DFT results

BiScSeTe₂ (space group R3̄m) by HISS+SOC (remark: doubtful: the gap is so narrow that the bands may be crossed or inverted) → computed minimum direct band gap 0.042 eV
SiC (space group P3m1), -1.5% uniaxial strain along [11-20] by r2SCAN (remark: without LO-TO splitting) → highest phonon wavenumber at q = 0 (without LO–TO splitting) 950 cm⁻¹; vs experimental value: unstrained SiC (3-layer polytype, F-43m): highest zone-centre phonon 795 cm⁻¹ (Raman)
RbIO₃ (space group Pmn2₁), in the CsIO₃ lattice by GW (G₀W₀@r2SCAN) → computed minimum direct band gap 4.696 eV, median optical transition energy E_med 9.351 eV; vs experimental value: unstrained RbIO3 (R3m): optical gap 4.0 eV (at an unstated temperature)
ZnTa₂O₆ (space group P4₂/mnm) by PBEsol → θ_D from elastic constants 468.5 K
ordered Sc₀.₄Ga₀.₆N (space group Imm2), in the Sc₂Al₃N₅ lattice by HSE06 → computed energy gap 3.65 eV
Cu2In2S3Te (space group C2), +2.4% shear strain between [100] and [010] by mTASK → computed minimum direct band gap 0.875 eV
Ti₄HfRu (space group P4/mmm) by r2SCAN → calculated density 7.617 g/cm3, mean nearest-neighbor separation 2.774 Å, lattice parameter a 3.065 Å, length of lattice vector c 10.93 Å, mean first-shell distance at the Ti site 2.919 Å
Ag₂CdGeSeTe₃ (space group Cm), +2% [100] uniaxial strain by r2SCAN → lattice parameter a 8.953 Å, lattice parameter b 8.891 Å, length of lattice vector c 7.605 Å, calculated density 5.800 g/cm3, mean nearest-neighbor separation 2.592 Å, d_min(Se–first shell) 2.413 Å